Simulation summary

At the WC level, monoclinic Ag2Mn2AsS6 (space group C2/c) shows a near-Fermi-level density of states (DOS, window half-width ≈ 0.4 eV) of 0.392 states/eV per atom and a spin polarization ratio near the Fermi energy of -48.57 %.
At the LDA level, PbFCl-type CaFCl (-2.4% isotropic strain within the (001) plane) shows a calculated smallest direct gap of 5.384 eV.
At the HSE06 level, PrMo2Si2C (space group P4/mmm) (remark: 4f levels left out) shows a calculated band gap Eg of 0.0 eV.
At the PBEsol level, orthorhombic barium metaniobate (space group Pmma) (+2.4% biaxial strain in (001), no Poisson relaxation) (remark: doubtful: the result may have an error that comes from the set-up or the analysis) shows a me* of 0.63 m_e.
At the PET-OMat-S (machine-learned potential) level, orthorhombic ZnIrLaCa (space group Amm2) shows a formation energy of -0.5 eV per atom.
At the r²SCAN level, tetragonal CuIr6Fe (space group P4/mmm) (remark: doubtful) shows a softest optical mode frequency at q = 0 (negative if unstable) of 82.80 cm^-1.
According to r²SCAN, monoclinic VWSiGe3 (space group C2) has a density ρ of 9.152 g cm⁻³, an average nearest-neighbor distance of 2.526 angstrom, an a-axis length of 4.714 angstrom, a lattice constant b of 8.647 angstrom, a lattice constant c of 4.882 angstrom and a lattice angle β of the conventional cell of 118.8 degrees.
According to SevenNet-0+D3(BJ) (machine-learned potential), orthorhombic carbon diselenide (space group Pnma) (remark: doubtful: it relaxed to a cell whose proportions differ from the given one's by over 8%) has a cell volume per atom of 30 Å³ per atom.
According to r²SCAN, orthorhombic PtLaGe2 (space group Cmcm) (uniaxial [010] strain of +2.4%) has a cell volume per atom of 21 Å³ per atom.
According to LDA, cubic BaKAs (space group F-43m) (remark: doubtful) has a static dielectric constant κ of 10.
According to r²SCAN, orthorhombic Ni4Zr2HfGe4 (space group Immm) (uniaxial [100] strain of -1%) has a cell volume per atom of 15 Å³ per atom.
According to PBEsol, hexagonal SnRh2Ba (space group P6_3/mmc) (-3% isotropic strain within the (10-10) plane) has a calculated band gap Eg of 0.0 eV.
According to MS0, Pb3Si13 (space group R3m) has a near-Fermi-level density of states (DOS, window half-width ≈ 0.4 eV) of 0.101 states/eV per atom.
At the PET-OMAD-S (machine-learned potential) level, NaCuI6 (space group P-1) (remark: without LO-TO splitting) shows a highest phonon wavenumber at q = 0 (without LO–TO splitting) of 225 cm^-1.
According to r²SCAN, orthorhombic Ru2BaGe2 (space group Fddd) has an a-axis length of 6.478 angstrom, a lattice constant b of 10.58 angstrom, a lattice constant c of 12.62 angstrom, a density ρ of 7.447 g cm⁻³, an average nearest-neighbor distance of 2.606 angstrom and a minimum first-shell distance around Ba of 3.423 angstrom.
According to MACE-MPA-0 (machine-learned potential), Ti2Ir4Ni2B (space group I4/mmm) has a softest optical mode frequency at q = 0 (negative if unstable) of 88.82 cm^-1.
According to PBEsol, Ruddlesden–Popper Cr3Sr4O10 (+1.6% isotropic strain within the (001) plane) (remark: not the ground state) has a net spin moment of 0.4 μB/atom.
At the HSE06 level, MoS2 (space group P-6m2) (at 2 GPa) shows a me* of 0.59 m_e. In the lab, MoS2 (P63/mmc) shows an electron mass of 0.85 m_e (approximate, electron-doped surface layer, density of order 1e13 cm-2, ARPES).
At the OFR2 level, tetragonal Co4TaSc3 (space group P4/mmm) (-1% isotropic strain within the (001) plane) shows a near-Fermi-level density of states (DOS, window half-width ≈ 0.2 eV) of 0.800 states/eV per atom.
According to r2SCANh, CsPbBr3 (space group P4/mbm) has a calculated smallest direct gap of 2.709 eV.
According to PBEsol, MnPt7 (space group I4/mmm) (+1.5% uniaxial strain along [110]) has an average transverse strain of -0.515 %.
At the PBEsol level, tetragonal Pt3Co3FeMn (space group P4mm) shows a formation energy of -0.1 eV per atom.
At the PBEsol level, hexagonal Zn3Pt2Ce (space group P6/mmm) shows a cell volume per atom of 17 Å³ per atom.
At the vdW-DF2 level, tetragonal GaZnCo2Pt2Hf2 (space group P-4m2) (at 4.5 gigapascals) shows a calculated band gap Eg of 0.0 eV.
According to r²SCAN, NbO2 (space group Fm-3m) (remark: doubtful: a missing or small moment may come from starting with too little spin, or none) has a formation energy of -2.5 eV per atom. When NbO2 (I41/a) is measured, the formation enthalpy is -796 kJ/mol (298 K, thermochemical tables).
According to EAM (force field), Au5Cu3 (space group P4/mmm) has an elastic constant C44 of 60.84 GPa, a Hill-averaged Poisson ratio of 0.384, a vL (polycrystal) of 3.393 km s⁻¹, a transverse acoustic velocity vT in polycrystalline form of 1.473 km s⁻¹ and a Debye temperature from elastic constants of 200.6 K.
At the PBEsol level, tetragonal ordered W0.5Mo0.5Ni (space group P4/mmm) (remark: without LO-TO splitting) shows a highest phonon wavenumber at q = 0 (without LO–TO splitting) of 236 cm^-1.
According to r2SCAN+D3(BJ), Zr4O4TeS3 (space group I4mm) has a cell volume per atom of 17 Å³ per atom.
According to LDA, trigonal VW3S6Se2 (space group P3m1) (at 4 gigapascals) has a net spin moment of 0.0 μB/atom.
At the PBEsol level, rhombohedral ordered Cd0.8Hg0.2Se0.4Te0.6 (space group R3m) (at 1 gigapascals) shows a cell volume per atom of 31 Å³ per atom.
At the BEEF-vdW level, Zr2HgAl (space group I4/mmm) shows a formation energy of -0.2 eV per atom.
According to r2SCAN+SOC, trigonal IrMo2O6 (space group P-3m1) (at 2.5 gigapascals) (remark: not the ground state) has a near-Fermi-level density of states (DOS, window half-width ≈ 0.2 eV) of 0.181 states/eV per atom, a maximum local spin moment of 1.779 μB and a maximum absolute site-resolved orbital moment m_orb of 0.057 μB.